formula  space group  case  functional  remark  highest zone-center phonon frequency [cm-1]  measured
GeSi₇  No. 115  biaxially strained by -2% in the (001) plane  Tersoff (force field)  without LO-TO splitting  544  -
Pb₂SeTe  No. 99  +1% strain along [001], no Poisson relaxation  MACE-MPA-0 (machine-learned potential)  without LO-TO splitting  101  -
NbGeO₄  No. 65  -  r2SCAN  without LO-TO splitting  790  -
FeSbAs  No. 31  biaxially strained by +0.5% in the (001) plane  PBE  without LO-TO splitting  293  -
CuAlTe2  P3m1  -1% biaxial strain in the (0001) plane  PBEsol  without LO-TO splitting  352  -
Ca₃AsSb  No. 25  -  LAK  without LO-TO splitting  236  -
CdSiMoO₆  No. 149  +3.6% strain along [11̄00], no Poisson relaxation  PBEsol  without LO-TO splitting  758  -
Ga₅AlN₆  No. 8  -  SevenNet-l3i5 (machine-learned potential)  without LO-TO splitting  695  -
LiAgH2  R-3m  -  PBEsol  without LO-TO splitting  1705  -
CuZnAlSb2  Pmmm  -  PBE+D3(BJ)  without LO-TO splitting  283  -
Cu4In3AlO8  C2/m  -  SevenNet-l3i5 (machine-learned potential)  without LO-TO splitting  668  -
antifluorite Mg₂Pb  -  -  PET-OMat-S (machine-learned potential)  without LO-TO splitting  194  -
Nb₅MoC₃P₃  No. 156  -  PET-MAD-S 1.6 (machine-learned potential)  without LO-TO splitting  638  -
SiI3  C2/m  on the lattice of SiBr3  SevenNet-l3i5+D3(BJ) (machine-learned potential)  without LO-TO splitting  555  -
Sr₃SiSe  No. 156  external pressure of 2 GPa  PET-OMat-S (machine-learned potential)  without LO-TO splitting  287  -
TlInI₂  No. 123  -  PBEsol  without LO-TO splitting  83  -
CaLa2Se4  I-42d  -  PET-MAD-S 1.6 (machine-learned potential)  without LO-TO splitting  187  -
Te  No. 152  -  PET-MAD-S 1.6+D3(BJ) (machine-learned potential)  without LO-TO splitting  136  highest zone-centre phonon 141.1 cm⁻¹ (hexagonal (trigonal) tellurium, Raman)
Sn2CGe  P-4m2  -  PBEsol  without LO-TO splitting  474  -
InGa₂Al₃N₆  No. 6  -  r2SCAN  without LO-TO splitting  770  -
GaAl3N4  P3m1  -  LDA  without LO-TO splitting  824  -
Li₂TaNbO₆  No. 5  -  SevenNet-l3i5+D3(BJ) (machine-learned potential)  without LO-TO splitting  743  -
AgInTe₂  No. 115  external pressure of 1.5 GPa  PET-MAD-S 1.6 (machine-learned potential)  without LO-TO splitting  179  AgInTe2 (I-42d) at ambient pressure: highest zone-centre phonon 168 cm⁻¹ (far-infrared reflectivity)
PtAgCuNi  No. 47  -  SevenNet-l3i5 (machine-learned potential)  without LO-TO splitting  233  -
LaAl₂  No. 227  in the unit cell of ScAl₂  r2SCAN  without LO-TO splitting  463  -
diamond-cubic Ge  Fd-3m  -  PET-MAD-S 1.6 (machine-learned potential)  without LO-TO splitting  286  highest zone-centre phonon 301 cm⁻¹ (Raman spectroscopy)
PbZnSe₂  No. 156  -  PET-MAD-S 1.6 (machine-learned potential)  doubtful: it relaxed to a cell whose proportions differ from the given one's by over 8%; without LO-TO splitting  217  -
SnGeO₄  No. 65  +1.2% uniaxial deformation along [010]  rigid-ion Morse (force field)  without LO-TO splitting  904  -
Li₄YNbN₄  No. 10  -  PET-OMat-S (machine-learned potential)  without LO-TO splitting  626  -
hcp Au  -  -  optB88-vdW  without LO-TO splitting  144  -
InLi₇O₄  No. 12  -  SevenNet-l3i5 (machine-learned potential)  without LO-TO splitting  809  -
Cu4AlVO8  P2/m  -  SevenNet-l3i5 (machine-learned potential)  without LO-TO splitting  675  -